DFT results

Q: What does DFT (PBE) give for the (110) surface plane of cubic Li₂PtGa (#216)?
A: The E_vac − E_F is 3.80 eV.

Q: What does r2SCAN meta-GGA give for the (110) surface of PrNiH3 (Cmcm) (no spin)?
A: The E_vac − E_F is 2.05 eV.

Q: What does DFT (PBE) give for the (001) surface plane of tetragonal Pt₂Zn (#139)?
A: The E_vac − E_F is 5.57 eV.

Q: What does r2SCAN meta-GGA give for the (112) surface plane of orthorhombic AcInGe (#74)?
A: The E_vac − E_F is 3.64 eV.

Task: estimate the r2SCAN meta-GGA result for the (211) surface plane of D8m W₅Si₃.
Answer: E_vac − E_F 4.59 eV

Q: What does DFT (PBE) give for the (001) surface plane of orthorhombic Li₂BaLaGe₃ (#63)?
A: The E_vac − E_F is 3.42 eV.

Q: What does r2SCAN meta-GGA give for the (401) surface plane of monoclinic HfZr₂ (#12)?
A: The E_vac − E_F is 3.83 eV.

Q: What does r²SCAN+rVV10 give for the (001) surface plane of tetragonal BiTh₃O₅ (#129)?
A: The E_vac − E_F is 5.17 eV.

Q: What does r2SCAN meta-GGA give for the (110) surface of C15 LaOs2 (Fd-3m)?
A: The E_vac − E_F is 3.34 eV.

Q: What does r2SCAN meta-GGA give for the (112̄2) surface plane of hexagonal Zr₅Ga₄ (#193)?
A: The E_vac − E_F is 3.96 eV.

Task: estimate the r2SCAN meta-GGA result for the (112) surface plane of orthorhombic Er₂Pt (#62).
Answer: E_vac − E_F 3.47 eV

Task: estimate the DFT (PBE) result for the (10-11) surface of dhcp La (P63/mmc).
Answer: E_vac − E_F 3.00 eV
Measurements on La (P63/mmc) find a work function of 3.5 eV (photoelectric measurement).